* PtCoGeSi (space group P4mm): PET-OMat-S (machine-learned potential) (remark: without LO-TO splitting) top optical phonon 370 cm-1
* Li2ZrTeO6 (space group R3): DFT (r2SCAN) computed band gap 3.74 eV; vs experiment: band gap = 4.08 eV
* VC (space group P-6m2): PBE+rVV10L net moment 0.34 μB/atom
* TaSi3C2Ge2 (space group P3m1): MACE-MPA-0 (machine-learned potential) volume 14.7 Å³/atom
* carobbiite (KF), +2.4% (111) biaxial strain: DFT-PBE volume 20.4 Å³/atom; vs experiment: unstrained KF (Fm-3m): volume = 19.11 Å³/atom (diffraction)
* Ga3As2Sb (space group I-4m2): PBE+D3 energy of formation -0.26 eV/atom
* RhIrAl2 (space group P4/mmm): DFT-PBE (remark: without LO-TO splitting) top optical phonon 410 cm-1
* Cu3Ni3In2Sb2 (space group Pmm2), -1.2% biaxial strain in the (001) plane: DFT-PBEsol lattice constant a 4.130 Å, lattice constant b 5.154 Å, lattice constant c 7.404 Å, density 8.851 g/cm³, mean distance to the nearest neighbour 2.479 Å, shortest distance from In to its first shell of neighbours 2.581 Å
* ordered Sn0.5Ge0.5Se (space group R-3m), strained +3.6% in shear between [11-20] and [1-100]: DFT-PBE energy relative to the unstrained cell 3.749 meV/atom, shear stress 1.336 GPa
* ZrHfSiO6 (space group P2), ε = +4.5% along [010], all other strain components zero: CHGNet 0.3.0+D3(BJ) (machine-learned potential) energy relative to the unstrained cell 12.57 meV/atom, uniaxial stress, positive in tension 4.405 GPa
* Sb2V2P3Cl3 (space group Pmm2): DFT (r2SCAN) net moment 0.45 μB/atom
* VMoN2 (space group P-6m2): DFT-PBEsol lowest optical phonon at the zone centre (negative if imaginary) 151.2 cm⁻¹
* Ni2CuZn3 (space group P4/mmm), -2% (110) biaxial strain: DFT-PBEsol volume 11.5 Å³/atom
* NbWCo6 (space group P-6m2): rSCAN density of states within about 0.2 eV of the Fermi level 0.887 states/eV per atom
* HfNb5N6 (space group C2/m): SevenNet-0 (machine-learned potential) shear modulus (Hill average) 113.1 GPa, Young's modulus (Hill average) 301.7 GPa
* Pb3Zn2S3Se2 (space group Cm): DFT (r2SCAN) density 6.142 g/cm³, mean distance to the nearest neighbour 2.491 Å, lattice constant a 16.17 Å, lattice constant b 4.054 Å, lattice constant c 11.16 Å, β of the conventional cell 131.9 °
* Ga5InN6 (space group P2/m), using the Sc5InN6 cell parameters: DFT (r2SCAN) (remark: doubtful) hole mass (harmonic mean over directions) 0.730 m_e
* HgCdSe2 (space group P3m1): DFT-PBEsol volume 28.7 Å³/atom
* MnFe2Pt4Ni5 (space group Pmmm), +1% uniaxial strain along [100]: SevenNet-l3i5 (machine-learned potential) energy relative to the unstrained cell 0.568 meV/atom, uniaxial stress, positive in tension 1.424 GPa
* TaReS2Se2 (space group P-6m2): PBE+D3(BJ) volume 19.3 Å³/atom
* hexagonal InN: PET-MAD-S 1.6+D3(BJ) (machine-learned potential) volume 15.4 Å³/atom; vs experiment: volume = 15.39 Å³/atom (diffraction)
* GaAlN2 (space group P3m1), +2.4% biaxial strain in the (0001) plane: GLLB-SC mean electron mass 0.25 m_e
* siderite (FeCO3): DFT (r2SCAN) (remark: not the ground state) net moment 0.00 μB/atom
* LaBiIn2O6 (space group R32): DFT (r2SCAN) hole mass (harmonic mean over directions) 2.076 m_e